formula  space group  method  remark  calculated band gap [eV]  experiment
BaEr2Si3O10  P2_1/m  DFT-HSE06  4f levels left out  6.64  -
LaAgSi  P-6m2  DFT-r2SCAN  -  0.00  -
Er4Sb3  I-43d  r²SCAN+rVV10  4f levels left out  0.00  -
ScMg2Pt  Cmcm  DFT-r2SCAN  -  0.00  -
KCu2H3P2O8F2  C2/m  DFT-r2SCAN  -  1.47  -
Pd2ZrSe3  P2_1/m  DFT-HSE06  -  0.00  -
K3Cu2ZnF9  P-3m1  DFT-HSE06  -  3.21  -
CuCr4S8  F-43m  DFT-HSE06  -  0.00  -
MgFePd14  P4/mmm  DFT-r2SCAN  -  0.00  -
HoFe6Sn6  Immm  DFT-r2SCAN  4f levels left out  0.00  -
Ca4GeI4  C2/m  DFT-HSE06  -  1.11  -
CaFe2I8  C2/m  DFT-HSE06  -  2.12  -
CrPd2Au6  C2/m  DFT-HSE06  -  0.00  -
NiRuAs6  C2/m  DFT-HSE06  -  0.00  -
CaTe  Pm-3m  DFT-HSE06  -  0.37  CaTe (Fm-3m): optical gap 4.1 eV
Sr2Zr7O16  R-3  GW (G₀W₀@r²SCAN)  -  6.13  -